Calculated properties

According to PBEsol, orthorhombic Al9HfTa2 (space group Fmmm) has a bulk modulus B of 130 GPa. At the AM05 level, tetragonal Bi2Ca2SSr2 (space group I4/mmm) (-4.5% uniaxial strain along [001]) shows a cell volume per atom of 32.3 A^3/atom. At the HISS level, monoclinic AlCaNi3Zn (space group P2/m) (-1.5% uniaxial strain along [100]) shows a density of states within about 0.2 eV of the Fermi energy of 0.358 states/eV per atom, an E_strain of 1.187 meV atom⁻¹ and a uniaxial stress (+ tensile, − compressive) of -1.823 GPa. Measurements on unstrained Ba2O6ScTa (Fm-3m) find a band gap of 4.66 eV (powder, diffuse reflectance). At the HSE06 level, tetragonal Ba2O6ScTa (space group I4/mmm) (on the lattice of Ba2YTaO6) shows a computed band gap of 4.50 eV. According to LDA, tetragonal ordered Sn0.5Ge0.5S2 (space group I-4) (+3% biaxial strain in the (100) plane) has a computed lowest direct band-gap energy E_dir of 1.744 eV. According to DD-r²SCANH, orthorhombic As4CaK2Rb2Sr3 (space group Fmm2) has a computed lowest direct band-gap energy E_dir of 2.288 eV. At the r2SCAN level, tetragonal PbSe2Sr (space group P4/mmm) (remark: doubtful) shows a one-third of the trace of the high-frequency dielectric tensor of 10.01 and a static refractive index n(0) averaged over directions of 3.164. According to SevenNet-l3i5 (machine-learned potential), tetragonal NNiSiY (space group P4/nmm) has a cell volume per atom of 14.2 A^3/atom.